[r²SCAN] Cr3Te4 [No. 217]: bulk modulus B = 46 GPa [expt.: Cr3Te4 (C2/m): bulk modulus 43 GPa (powder, synchrotron XRD in diamond anvil cell to 30 GPa)]
[r2SCAN+U] ZnNiGeO4 [No. 74]: bulk modulus B = 189 GPa
[r2SCAN+rVV10] HfGe8Si3Se24 [No. 1]: bulk modulus B = 23 GPa
[LDA] ErNiAl4Ge2 [No. 166]: bulk modulus B = 99 GPa
[r²SCAN] Cr4ZrN5 [No. 194]: bulk modulus B = 265 GPa
[GGA-PBEsol] MgPdCd2 [No. 123]: bulk modulus B = 91 GPa
[r²SCAN] Cr8Se13 [P3]: bulk modulus B = 56 GPa
[r²SCAN] Al4As6O21 [No. 190]: bulk modulus B = 45 GPa
[r²SCAN] SrAl2Ge2 [No. 164]: bulk modulus B = 61 GPa
[r²SCAN] K3CuGeSi3 [No. 31]: bulk modulus B = 23 GPa
[r²SCAN] Ti2Si3As [I-4m2]: bulk modulus B = 131 GPa
[r²SCAN] Zr8N5 [P-4m2]: bulk modulus B = 193 GPa